C6H3N3O9 (P21): calculated and measured properties

Volume
- experiment: 10.94 Å³/atom (293 K, diffraction)
- calculated, r²SCAN+rVV10: 10.16 Å³/atom